First-principles data

When AlSi2O6 (C222, #21) (-2% biaxial strain in the (001) plane) is calculated with DFT-PBE, the computed E_g is 0.00 eV. We ran HSE06@PBE on Al3Si6N11 (P4bm, #100) and found that its computed E_g is 2.44 eV. We ran PBE0@PBE on β-Y2Si2O7 (C2/m, #12) (+1.5% uniaxial strain along [010], other dimensions held) and found that its computed E_g is 7.27 eV. We ran GW (G₀W₀@PBE) on Al3P2As (Imm2, #44) (+1.6% biaxial strain in the (001) plane) and found that its computed E_g is 2.03 eV. We ran DFT (LDA) on Y2HfSiO7 (Cm, #8) (+1% uniaxial strain along [001]) and found that its computed E_g is 4.61 eV. When rocksalt YbO is calculated with PW91, the computed E_g is 0.00 eV. In experiments on YbO (Fm-3m), the band gap is 0.25 eV (film, optical absorption). When PbSi3CGe3 (Pmm2) (-1% biaxial strain in the (100) plane) is calculated with DFT-PBE, the computed E_g is 0.00 eV. We ran HSE06@PBE on GeBi3SbTe7 (P3m1) (remark: doubtful: the step to a band edge, which was taken from another method's bands, may not hold here) and found that its computed E_g is 0.53 eV.